DFT results

* BaPbRu₂O₆ (I-42m): DFT (LDA) (remark: doubtful: it includes the strain energy of another functional's geometry) formation energy -1.66 eV/atom
* germanium monosulfide, 2D form, +1.6% uniaxial strain in its plane, at right angles to a shortest lattice vector: HSE06@PBE calculated smallest direct gap 2.164 eV
* Pb2CGe (R3m): DFT (LDA) (remark: doubtful) mean Fermi velocity 8.085 10⁵ m/s
* MoS2, sheet: PET-OMAD-S (machine-learned potential) (remark: without LO-TO splitting) highest zone-center phonon 461 cm-1
* W₂Mo₂Se₃Te₅ (Pm), +0.5% uniaxial strain along [010]: PBE+D3(BJ) volume 22.7 Å³/atom
* zinc tin nitride (P-6m2), +1% uniaxial strain along [1-100]: DFT (PBEsol) energy relative to the unstrained cell 0.500 meV/atom, uniaxial stress, positive in tension 1.304 GPa
* MgZnO₂ (Pmn2₁), -2% biaxial strain in the (001) plane: HSE06@PBE calculated band gap 3.64 eV [experiment: Mg0.5Zn0.5O (alloy): band gap = 4.5 eV (film)]
* Cd₂SSe (Pm), -1.5% uniaxial strain along [100], other dimensions held: DFT (PBE) calculated band gap 0.82 eV
* TaCrC₂ (P-6m2): DFT (PBE) density 9.111 g/cm³, mean distance to the nearest neighbour 2.067 Å, lattice constant a 3.580 Å, lattice constant c 4.218 Å, mean distance from the C site to its 4 nearest neighbours 2.078 Å
* mercury sulfide (F-43m), on the lattice of HgSe: hybrid DFT (HSE06) calculated band gap 0.00 eV [experiment: HgS (F-43m): optical gap = 0.54 eV (film, absorption edge from transmission and reflection)]
* B2 TiRu: AM05 density of states within about 0.2 eV of the Fermi level 0.261 states/eV per atom, mean Fermi velocity 6.900 10⁵ m/s
* Ba₂TiSnO₆ (Fm-3m), -2.4% biaxial strain in the (001) plane: WC calculated band gap 3.15 eV
* WRuN (P4/nmm), +1.2% uniaxial strain along [100]: PET-OMat-S (machine-learned potential) energy relative to the unstrained cell 2.581 meV/atom, uniaxial stress, positive in tension 5.757 GPa
* Co6SiBi4 (P63/mmc): DFT (PBE) magnetic moment 0.00 μB/atom
* Al₃P₃As₈ (P-6): PET-OMat-S (machine-learned potential) volume 26.2 Å³/atom
* orthorhombic perovskite BTO: HSEsol calculated smallest direct gap 4.343 eV [experiment: BaTiO3 (P4mm): smallest direct gap = 3.05 eV (298 K, optical absorption)]
* YBCO (YBa2Cu3O7): DFT (PBEsol) volume 13.0 Å³/atom [experiment: volume = 13.24 Å³/atom (diffraction)]
* Fe₅B₂Ge (I4/mcm): DFT (PBE) formation energy -0.24 eV/atom
* rock-salt ScN (Fm-3m): CHGNet 0.3.0 (machine-learned potential) bulk modulus 171 GPa [experiment: bulk modulus = 221 GPa (powder, synchrotron XRD in a diamond anvil cell to 53.9 GPa)]
* PtNi₅Si₃ (Amm2), +2.4% biaxial strain in the (001) plane: DFT (PBEsol) (remark: doubtful) lattice constant a 3.140 Å, lattice constant b 11.00 Å, lattice constant c 6.157 Å, shortest distance from Pt to its first shell of neighbours 2.369 Å, longest distance from Pt to its first shell of neighbours 2.371 Å
* molybdenum diselenide, 2D form, on the lattice of MoS2: PET-MAD-S 1.6 (machine-learned potential) lowest optical phonon at the zone centre (negative if imaginary) 160.6 cm⁻¹
* MnAu₂ (I4/mmm): DFT (r2SCAN) (remark: without LO-TO splitting) highest zone-center phonon 177 cm-1
* PbMgSe₂ (P3m1): PET-OMAD-S (machine-learned potential) volume 31.7 Å³/atom
* Ge₅Si₁₁ (Pm), -0.5% biaxial strain in the (001) plane: DFT (r2SCAN) electron effective mass 0.27 m_e
* V2O5 (Pmmn), -1% uniaxial strain along [100]: DFT (LDA) electron effective mass 1.92 m_e
* CaSc2NbO6 (R32): MACE-MPA-0 (machine-learned potential) lowest optical phonon at the zone centre (negative if imaginary) -262.1 cm⁻¹
* PtZnSn₂ (P-3m1): SevenNet-0 (machine-learned potential) (remark: without LO-TO splitting) highest zone-center phonon 222 cm-1
* ScInSiS (P3m1): r²SCAN+rVV10 calculated band gap 0.00 eV
* Cs₂NaBiF₆ (Fm-3m): optB88-vdW shear modulus (Hill average) 23.10 GPa, Young's modulus (Hill average) 58.82 GPa, elastic constant C11 81.06 GPa, elastic constant C12 24.33 GPa, elastic constant C44 20.13 GPa
* monoclinic cesium bisulfate, -1.5% biaxial strain in the (100) plane: PBE+D3(BJ) electron effective mass 0.48 m_e
* HgO (P63mc): PET-OMAD-S (machine-learned potential) (remark: doubtful: it relaxed to a cell whose proportions differ from the given one's by over 8%) lowest optical phonon at the zone centre (negative if imaginary) 44.80 cm⁻¹
* VGeSi (Fdd2): DFT (r2SCAN) formation energy -0.23 eV/atom